C8H3Cl3N2O2 (P-1): theory against experiment

### Volume
| source | value | notes |
|---|---|---|
| r2SCAN+rVV10 | 12.82 Å³/atom | calculated |
| lab | 13.38 Å³/atom | 174 K, diffraction |